DFT results

Crystal & Symmetry & Method & Remark & Heat of formation [eV atom⁻¹] & measured \\
\hline
MgZn2CdO4 (magnesium zinc cadmium oxide) & Pm, monoclinic & PBEsol & - & -1.63 & - \\
Au2In2SnSb (gold indium tin antimonide) & Amm2, orthorhombic & SCAN & doubtful: it includes the strain energy of another functional's geometry & -0.23 & - \\
Al3P2As & Cm, monoclinic & r2SCAN+D3(BJ) & doubtful: it includes the strain energy of another functional's geometry & -0.67 & - \\
Na8Se3S & Pm-3m, cubic & r2SCAN & doubtful: it includes the strain energy of another functional's geometry & -1.26 & - \\
Sn3Se2Te & Immm, orthorhombic & r2SCAN & - & -0.34 & - \\
L10 iron platinum & - & MACE-MPA-0 (machine-learned potential) & - & -0.23 & formation enthalpy = -45.9 kJ/mol (give or take 0.02) \\
PtLiAgH2 & C2/c & LDA & - & -0.31 & - \\
MgCdZn2Si2O8 & C2/m, monoclinic & PBE+D3 & - & -2.11 & - \\